Task: estimate the DFT (r2SCAN) result for TiCr2 [Fd-3m] (+2.4% uniaxial strain along [111]).
Answer: lattice constant a 6.829 Å, density 6.338 g/cm³, mean distance to the nearest neighbour 2.536 Å, shortest distance from Cr to its first shell of neighbours 2.389 Å, longest distance from Cr to its first shell of neighbours 2.440 Å and mean transverse strain -0.745 %
When unstrained TiCr2 (Fd-3m) is measured, a = 6.943 Å.

Task: estimate the DFT (PBEsol) result for SrZnSSe [R3m] (remark: doubtful: the cell is unstable against strain in DFT).
Answer: elastic constant C11 53.56 GPa, elastic constant C12 90.33 GPa, elastic constant C13 43.20 GPa, elastic constant C33 103.4 GPa and elastic constant C44 8.08 GPa

Task: estimate the DFT (PBEsol) result for ZrTiSn2Se2 [P4mm] (at 2 GPa).
Answer: density of states within about 0.2 eV of the Fermi level 0.399 states/eV per atom

Q: What does DFT (PBEsol) give for LaPdMnGe2 [I-4m2] (spins up-up-down)?
A: The magnetic moment is 0.24 μB/atom.

Q: What does r²SCAN+D3(BJ) give for C2H6Zn [P21/c]?
A: The electron effective mass is 1.07 m_e.

Q: What does hybrid DFT (HSE06) give for Na3Ba3As2Bi [P-62m] (at 4.5 GPa)?
A: The computed smallest direct gap is 1.327 eV and the hole mass (harmonic mean over directions) is 0.295 m_e.

Q: What does hybrid DFT (HSE06) give for Rb3NiO2 [P4_2/mnm] (spins alternating (001) planes)?
A: The largest spin moment on one atom is 0.946 μB.

Task: estimate the DFT (r2SCAN) result for Cs2LiInCl6 [Fm-3m].
Answer: Poisson's ratio (Hill average) 0.267, longitudinal speed of sound in a polycrystal 3.463 km/s, transverse speed of sound in a polycrystal 1.953 km/s and elastic Debye temperature 214.1 K

Task: estimate the HSE06+D3(BJ) result for IrBr2I2 [Cmmm] (remark: doubtful: it includes the strain energy of another functional's geometry).
Answer: formation energy -0.46 eV/atom

Task: estimate the DFT (LDA) result for KScSiSe2S2 [P2_1].
Answer: hole mass (harmonic mean over directions) 1.316 m_e

Q: What does DFT (PBEsol) give for K2AgAuS2 [Pmmn]?
A: The computed band gap is 0.00 eV.

Q: What does DFT (r2SCAN) give for Zr6AgZn [Pm-3]?
A: The formation energy is -0.07 eV/atom.

Q: What does r²SCAN+D4 give for C8H4N2S2 [P21/c]?
A: The hole mass (harmonic mean over directions) is 2.624 m_e.

Task: estimate the DFT (PBEsol) result for Fe3CoPt4Ni4 [Pmm2] (+1.8% shear strain between [001] and [100]).
Answer: density of states within about 0.4 eV of the Fermi level 0.912 states/eV per atom, spin polarisation near the Fermi level -50.96 %, largest spin moment on one atom 2.975 μB, energy relative to the unstrained cell 1.763 meV/atom and shear stress 2.514 GPa

Q: What does DFT (LDA) give for GaBr2 [Cm]?
A: The hole mass (harmonic mean over directions) is 0.668 m_e.

Q: What does DFT (PBEsol) give for Li3SbO4 [I4/mmm]?
A: The volume is 9.2 Å³/atom.
When Li3SbO4 (P2/c) is measured, the volume is 9.49 Å³/atom (293 K, diffraction).